{"compound": "sulvanite-type copper tantalum selenide", "method": "hybrid DFT (HSE06)", "magnetic moment per atom [μB per atom]": 0.0}
{"compound": "CaPd2O4", "space_group": "#63", "system": "no spin", "method": "DFT (PBE)", "volume per atom [A^3/atom]": 12}
{"compound": "CeU2O6", "space_group": "#164", "method": "r²SCAN+U", "density [g/cm^3]": 9.64, "decomposition energy ΔEd (compound minus competing phases) [meV atom⁻¹]": 9, "density of states at the Fermi energy [per eV per atom]": 0.45}
{"compound": "LuOsBeSi2", "space_group": "#119", "method": "DFT (PBE)", "ΔEf [eV per atom]": -0.5}
{"compound": "PdPtAu", "space_group": "#129", "method": "DFT (r2SCAN)", "density [g/cm^3]": 17.36, "decomposition energy ΔEd (compound minus competing phases) [meV atom⁻¹]": 17, "cohesive energy Ec [eV per atom]": 4.44, "density of states at the Fermi energy [per eV per atom]": 0.84}
{"compound": "sodium hexabromorhenate(IV)", "space_group": "#136", "method": "r²SCAN+rVV10", "volume per atom [A^3/atom]": 29}
{"compound": "rock salt indium(II) telluride", "method": "DFT (r2SCAN)", "volume per atom [A^3/atom]": 30, "expt.": "volume = 29.22 Å³/atom (diffraction)"}
{"compound": "bismuth cobaltate", "space_group": "#87", "method": "DFT (r2SCAN)", "density [g/cm^3]": 8.35, "decomposition energy ΔEd (compound minus competing phases) [meV atom⁻¹]": 42, "cohesive energy Ec [eV per atom]": 4.37}
{"compound": "Mn7Cl8", "space_group": "#160", "method": "r²SCAN+rVV10", "volume per atom [A^3/atom]": 22}
{"compound": "NaTlPdF6", "space_group": "#163", "method": "DFT (r2SCAN)", "magnetic moment per atom [μB per atom]": 0.0}
{"compound": "MoTcF7", "space_group": "#65", "method": "r²SCAN+U", "volume per atom [A^3/atom]": 14}
{"compound": "lithium metagermanate", "space_group": "#12", "method": "evGW0", "theoretical band-gap energy [eV]": 7.5, "expt.": "Li2GeO3 (phase not stated): optical gap = 6.0 eV (approximate value, photoluminescence)"}
{"compound": "RhH2", "space_group": "Pnnm", "method": "DFT (r2SCAN)", "density [g/cm^3]": 7.92, "decomposition energy ΔEd (compound minus competing phases) [meV atom⁻¹]": 54, "density of states at the Fermi energy [per eV per atom]": 0.38}
{"compound": "ThMn2P2", "space_group": "#11", "method": "DFT (r2SCAN)", "density [g/cm^3]": 8.28, "cohesive energy Ec [eV per atom]": 4.67, "density of states at the Fermi energy [per eV per atom]": 0.537}
{"compound": "K2NiAs2", "space_group": "Cmcm", "system": "no spin", "method": "DFT (r2SCAN)", "ΔEf [eV per atom]": -0.4}
{"compound": "alpha-MoCl4", "space_group": "C2/m", "method": "r²SCAN+U+rVV10", "density [g/cm^3]": 3.20, "decomposition energy ΔEd (compound minus competing phases) [meV atom⁻¹]": 36, "expt.": "MoCl4 (phase not stated): density = 3.192 g/cm³"}
{"compound": "BeMnO2", "space_group": "Pna21", "method": "hybrid DFT (HSE06)", "ΔEf [eV per atom]": -2.3}
{"compound": "Ta3ReS6", "space_group": "#182", "system": "compare: mixture", "method": "DFT (LDA)", "DFT-LDA atomic volume [A^3/atom]": 16.46, "formation energy in the local density approximation [eV per atom]": -1.088}
{"compound": "Ba2ThZrO6", "space_group": "#12", "method": "DFT (r2SCAN)", "ΔEf [eV per atom]": -3.6}
{"compound": "SrC2O5", "space_group": "#5", "method": "hybrid DFT (HSE06)", "volume per atom [A^3/atom]": 14}
{"compound": "lead selenohypodiphosphate", "space_group": "#148", "method": "r²SCAN+rVV10", "theoretical band-gap energy [eV]": 1.6, "expt.": "Pb2P2Se6 (monoclinic, P21/c): band gap = 1.88 eV (indirect)"}
{"compound": "K2TlPaTe4", "space_group": "#121", "method": "r²SCAN+rVV10", "magnetic moment per atom [μB per atom]": 0.0}
{"compound": "Ba4Ti2O7", "space_group": "#12", "method": "DFT (r2SCAN)", "remark": "the magnetic order is undecided", "magnetic moment per atom [μB per atom]": 0.0}
{"compound": "Bi3SbO7", "space_group": "#2", "method": "DD-r²SCANH with spin-orbit coupling", "theoretical band-gap energy [eV]": 3.8, "expt.": "band gap = 2.71 eV (powder, UV-vis diffuse reflectance)"}
{"compound": "AgBiSCl2", "space_group": "#63", "method": "DFT (PBE)", "ΔEf [eV per atom]": -0.6}
{"compound": "ScTaO4", "space_group": "Pnc2", "system": "no spin", "method": "DFT (r2SCAN)", "theoretical band-gap energy [eV]": 4.1}
{"compound": "CoTcO4", "space_group": "Cmmm", "method": "r²SCAN+U+rVV10", "density [g/cm^3]": 6.15, "decomposition energy ΔEd (compound minus competing phases) [meV atom⁻¹]": 26, "density of states at the Fermi energy [per eV per atom]": 0.13}
{"compound": "NaLiFe2S4", "space_group": "P21", "method": "DFT (r2SCAN)", "density [g/cm^3]": 2.61, "cohesive energy Ec [eV per atom]": 3.90}
{"compound": "HfZr2Te3S2", "space_group": "#166", "method": "DFT (r2SCAN)", "ΔEf [eV per atom]": -1.3}
{"compound": "NaHF(BF4)", "space_group": "#5", "method": "DFT (r2SCAN)", "density [g/cm^3]": 2.32, "decomposition energy ΔEd (compound minus competing phases) [meV atom⁻¹]": 36, "cohesive energy Ec [eV per atom]": 4.51}
{"compound": "CoPt5P", "space_group": "#123", "system": "double counting: fixed, kelvin: 600", "method": "PBEsol+DMFT at 600 K with a fixed double counting", "magnetic-ion contribution to the states at the poorer edge of the DMFT gap (0 if there is no gap or a wide band sets it) [%]": 0.0}
{"compound": "Tl2Ba3Fe3O12", "space_group": "#1", "method": "r²SCAN+U", "volume per atom [A^3/atom]": 14}